Computed values

formula & space group & case & lab value & theory & result \\
\hline
cubic SrRuO3 & Pm-3m & at 5 GPa & SrRuO3 (orthorhombic, Pnma) at ambient pressure: density = 6.484 g/cm³ & PBE & lattice constant a 3.922 Å; crystal density 6.513 g cm⁻³; mean nearest-neighbour distance 2.124 Å \\
orthorhombic Ba$_{2}$SrZr$_{3}$O$_{9}$ & #65 & 5 GPa & - & r2SCAN & lattice constant a 5.870 Å; lattice parameter b 17.59 Å; unit-cell edge length c 4.148 Å; crystal density 6.049 g cm⁻³; mean nearest-neighbour distance 2.239 Å; ⟨d⟩ from the Zr site to its 6 NNs 2.074 Å \\
tetragonal Zr$_{3}$TiO$_{8}$ & #115 & - & - & PBEsol & lattice constant a 3.531 Å; unit-cell edge length c 10.31 Å; crystal density 5.804 g cm⁻³; mean nearest-neighbour distance 2.026 Å; shortest center-to-vertex distance in the Ti coordination polyhedron 1.982 Å; longest Ti–neighbour distance in the first coordination sphere 1.982 Å \\
monoclinic CuP$_{2}$ & #14 & under uniaxial strain of +2.4% in the [010] direction & CuP2 (P21/c): a = 5.8, b = 4.806, c = 7.526 Å (X-ray diffraction, on the paper's own axes); unstrained CuP2 (P21/c): density = 4.2 g/cm³ & PBEsol & lattice constant a 5.698 Å; lattice parameter b 4.878 Å; unit-cell edge length c 7.369 Å; crystal density 4.412 g cm⁻³; mean nearest-neighbour distance 2.216 Å; shortest center-to-vertex distance in the Cu coordination polyhedron 2.245 Å \\